crystal  symmetry  case  theory  remark  result  experimental value
rubidium tetraperoxotantalate (Rb3Ta(O2)4)  No. 121  -  r2SCAN  -  electronic part of the relative permittivity at the r²SCAN level 2.61  -
MgOsF6  No. 148  -  r2SCAN  -  E_form -2.60 eV per atom  -
FePt5  Cmmm  (151) surface  r2SCAN  -  surface energy per unit area 2.03 J/m²  -
wurtzstannite copper zinc germanium sulfide(010)  -  -  r2SCAN+rVV10  -  surface energy per unit area 0.44 J/m²  -
Bi4O4Se3  Cm  -  HSE06+D3  -  magnetic moment 0.00 Bohr magnetons per atom  -
Mg3Pd4Bi  No. 166  -  PBEsol  -  mass per unit volume 8.76 g/cm³; formation energy ΔEcp relative to the most competing phases 22 meV/atom; electronic DOS g(EF) 0.29 per eV per atom  -
Tl2BaO2  R-3m  -  r2SCAN+rVV10  -  E_form -1.55 eV per atom  -
La4GeTe3  Cmmm  -  r2SCAN+rVV10  -  mass per unit volume 6.32 g/cm³; formation energy ΔEcp relative to the most competing phases 2 meV/atom; cohesive energy (E_coh) 5.25 eV per atom; electronic DOS g(EF) 0.42 per eV per atom  -
Ca2Hf7O16  No. 148  -  HSE06  -  magnetic moment 0.00 Bohr magnetons per atom  -
ordered Mg0.125Zn0.875O  No. 156  temperature: 300  Boltzmann equation in r2SCAN  -  mean κ_lat at T = 300 K obtained by solving the phonon Boltzmann equation with r2SCAN force constants 28.81 W/m·K; lowest directional κL at 300 K (r2SCAN) 27.1 W/m·K; lattice thermal conductivity anisotropy ratio κ_max/κ_min at 300 K (BTE, r2SCAN) 1.18; average frequency-normalised phonon linewidth at 300 K (Boltzmann transport, r2SCAN) 0.90 %  -
Ba2YInSe5  No. 36  -  r2SCAN  -  high-frequency dielectric constant ε∞ 6.10  -
RuRh7  No. 225  -  r2SCAN  -  r2SCAN square-wire resistivity ρ (w = 8 nm, T = 300 K, any SOC correction included) 12.6 μΩ cm; electron Drude lifetime τD at T = 300 K from r2SCAN, with spin–orbit correction if any 9.2 fs; phonon-limited resistivity at 77 K from the Ziman formula (r2SCAN, including any spin-orbit correction) 0.88 μΩ cm; unscreened plasma frequency (r2SCAN, spin-orbit corrected where applicable) 8.64 eV; temperature coefficient of the phonon-limited resistivity at 300 K (r2SCAN, with any spin-orbit correction) 0.372 % per K; maximum-to-minimum directional resistivity ratio from r2SCAN with any spin-orbit coupling correction 1.00  -
Y3ZrO  No. 123  -  r2SCAN, with independent particles  -  imaginary part of the film's refractive index at 193 nm 1.56; thin-film refractive index (n) at λ = 193 nm 1.38  -
Zr6Tc5Au(01-14)  No. 164  -  r2SCAN  -  electron work function 4.21 eV  -
CsCl-type MgRh  Pm-3m  -  r2SCAN  -  E_form -0.47 eV per atom  -
ZnIn2SnP4  I-4  temperature: 600, bands: hse06, carriers: electrons, doping: 19  AMSET without the carriers' screening of phonons (r2SCAN's bands fitted to HSE06's, with spin-orbit coupling)  -  AMSET-calculated electron mobility μe at 600 K 606 cm²/Vs; electron mobility μe at 600 K along the second-highest-mobility axis (AMSET) 610 cm²/Vs; fraction of electron scattering due to polar phonons in the pure crystal at 600 K 94 %; intrinsic electron–polar-phonon scattering rate at 600 K 20.9 per ps; AMSET carrier mobility at an n-type doping level of 10¹⁹ cm⁻³ and T = 600 K 297 cm²/Vs; electrical conductivity at an electron concentration of 10¹⁹ cm⁻³ and 600 K (AMSET) 476 S/cm  -
Dy3GaO6  No. 36  -  DD-RSH-CAM  4f levels left out  computed excess of the smallest direct bandgap over the fundamental bandgap at the DD-RSH-CAM level 0.13 eV  -
Ti2Ge  P-62m  -  r2SCAN+rVV10, at 300 K with vibrations  -  mean atomic volume at T = 300 K (r²SCAN, lattice vibrations included) 16.26 Å³/atom  -
Ba2Cu2S3  C2/m  (310) surface  r2SCAN  -  surface energy per unit area 0.33 J/m²  -
delta-hafnium nitride  -  -  the bands' velocities (r2SCAN, with PBEsol's spin-orbit correction)  -  r2SCAN plasma frequency 9.17 eV  HfN (Fm-3m): plasma energy 8.01 eV (film, 295 K, Drude-Lorentz fit to published optical spectra)
iron(II) dithionate (FeS2O6)  No. 2  -  r2SCAN+U  -  shear modulus 19 GPa; modulus of elasticity 49 GPa  -
Bi2GeTe4  No. 166  temperature: 300  HSE06+D3  -  maximum directional lattice thermal conductivity κ_lat at T = 300 K (BTE with HSE06 force constants) 1.41 W/m·K; average isotopically pure lattice thermal conductivity at 300 K (BTE, HSE06) 1.24 W/m·K; 4-phonon scattering normalised by total scattering for heat-transporting modes at 300 K (phonon Boltzmann equation, HSE06 hybrid DFT) 10.0 %; Λ50 at 300 K (phonon BTE, HSE06) 10.0 nm; BTE-calculated a-axis lattice thermal conductivity κL at T = 300 K at the HSE06 level 1.41 W/m·K; κL along b at 300 K (BTE, HSE06) 1.41 W/m·K  thermal conductivity 0.29 W/(m K) (350 K, less the electrons' part, lattice part quoted from Singh and Soni)
Ga6As  No. 166  -  r2SCAN  -  E_form -0.03 eV per atom  -
delta-Ni2Al3  No. 164  -  r2SCAN  -  shear modulus 100 GPa; modulus of elasticity 244 GPa  Young's modulus 224 GPa
In5Bi3(101)  No. 140  -  r2SCAN+rVV10  perhaps lowered by a distortion  surface energy per unit area 0.47 J/m²  -
Tm6MnSn2S14  No. 143  -  HSE06  4f levels left out  computed E_gap 2.30 eV  -
ScMnSi  No. 189  -  r2SCAN  -  mass per unit volume 4.30 g/cm³; formation energy ΔEcp relative to the most competing phases 8 meV/atom; cohesive energy (E_coh) 4.65 eV per atom; electronic DOS g(EF) 0.56 per eV per atom  density 4.44 g/cm³ (Fe2P type, X-ray density, X-ray diffraction)
Pb4SiS6  No. 9  -  an optimally tuned hybrid (PBE-based)  -  SR exact-exchange weight from optimal tuning 26.3 %; quadratic spread of the Wannier function used to tune the functional 2.80 Å²  -
MgAl2GeN4  No. 31  temperature: 300  r2SCAN  -  phonon thermal conductivity along the c axis at 300 K from r2SCAN Boltzmann transport calculations 91.76 W/m·K  -
ScHf2N3  No. 12  -  r2SCAN, from the optical spectrum  -  Drude plasma frequency 6.97 eV  -
BeGeAs2  I-42d  (213) surface  r2SCAN+rVV10  may be polar  surface energy per unit area 1.21 J/m²  -
In3GeO6  No. 36  -  HSE06  -  Λ50 at 300 K (phonon BTE, HSE06) 24.2 nm; 4-phonon scattering normalised by total scattering for heat-transporting modes at 300 K (phonon Boltzmann equation, HSE06 hybrid DFT) 5.0 %; increase in lattice thermal conductivity on isotopic purification at 300 K (HSE06) 0.1 %  -